| Crystal | Symmetry | System | Method | Remark | Calculated E_gap [eV] | lab value |
|---|---|---|---|---|---|---|
| Al2PAs | R3m | (11-20) facet, 9.9 Å film | revTPSS | - | 0.89 | - |
| Al3InN4 | P3m1 | (11-20) facet, 8.0 Å film | PBEsol | - | 1.42 | - |
| HfGeO4 | Cmmm | - | HSE06@PBE | - | 3.22 | - |
| α-quartz GeO2 | - | (0001) facet, 5.7 Å film | PBE0@PBE | - | 4.65 | bulk GeO2 (hexagonal, quartz type, P3121): band gap = 6.6 eV |
| CaFCl | P6_3/mmc | (11-20) facet, 7.8 Å film | PBE+D3(BJ) | - | 5.26 | - |
| SiSSe | P3m1 | nanosheet, 3 layers | LDA | - | 0.16 | - |
| Al2Ga2P3As | Cm | (010) facet, 7.8 Å film | PBE | - | 1.70 | - |
| corundum-type Ti2O3 | R-3c | - | r2SCAN+rVV10 | - | 0.00 | band gap = 0.1 eV (corundum, approximate, low-temperature insulating phase) |
| GaAlN2 | R-3m | (10-10) facet, 5.1 Å film | HSE03 | - | 0.25 | - |
| Zr2HfSe6 | C2/m | - | GLLB-SC | - | 0.69 | - |
| Li2TaNbO6 | C2 | - | HSE06@PBE | doubtful: the step to a band edge, which was taken from another method's bands, may not hold here | 5.78 | - |
| rock-salt SnSe | - | (001) facet, 6.0 Å film | r²SCAN | - | 1.21 | bulk SnSe (Pnma): band gap = 0.9 eV (indirect) |
| γ-CuCl | - | (110) facet, 11.2 Å film | PBEsol | - | 1.53 | bulk CuCl (F-43m): band gap = 3.4 eV (direct) |
| Al2SeS | - | nanosheet | HSE06 | - | 2.59 | - |
| ZnSe | - | (110)-oriented film, about 12 Å thick, with S for the outermost Se | HSE06 | - | 2.66 | - |
| MoWO6 | Pmc2_1 | - | HSE06@PBE | - | 3.04 | - |
| FeCo | - | (11-20)-oriented film, about 9 Å thick, with Mo for the outermost Fe | LDA | - | 0.00 | - |
| MoWSi2 | P-3m1 | (10-10) facet, 8.1 Å film | PBEsol | - | 0.00 | - |
| hcp Cu | P6_3/mmc | (0001) facet, 4.1 Å film | PBE+D3 | - | 0.00 | bulk Cu (Fm-3m): band gap = 0 eV (a metal, no gap) |
| YLaH6O6 | P-6 | - | HSE06@PBE | - | 5.63 | - |
| 2H-MoTe2 | P63/mmc | sheet, 2 layers | LDA | - | 0.99 | MoTe2 (P63/mmc): optical gap = 1.1 eV (nanostructure, 1 layer, absorption spectrum) |
| Sn2LaNaO6 | I-42m | - | HSE03 | - | 3.38 | - |
| InB3P2Sb2 | R3m | (11-20) surface, 7.4 Å film | r²SCAN | - | 0.76 | - |
| Te2MoO9 | P-3m1 | - | PBEsol | - | 0.34 | - |
| Pb3SnO4 | I4mm | - | revPBE+D3(BJ) | - | 0.89 | - |
| SiGe7 | R3 | - | rVV10 | - | 0.00 | - |
| Mg4Se3Te | Cm | (010) facet, 6.5 Å film | HSE06+D3(BJ) | - | 3.57 | - |
| GeSb2Te4 | R3m | nanosheet, 1 layer | HSE03 | doubtful: the step to a band edge, which was taken from another method's bands, may not hold here | 0.45 | - |
| GeSi2O6 | C2 | - | HSE06@PBE | - | 6.69 | - |
| MnBiSbTe4 | R3m | - | PBE+D3(BJ) | doubtful: the gap is so narrow that the bands may be crossed or inverted | 0.12 | - |
| wurtzite CdTe | P6_3mc | (10-10) facet, 11.9 Å film | HSE06@PBE | - | 1.96 | CdTe (wurtzite, P63mc): band gap = 1.53 eV (nanostructure, micro-photoluminescence) |
| Zn3SO2 | Cmc2_1 | - | PBE+D2 | - | 1.28 | - |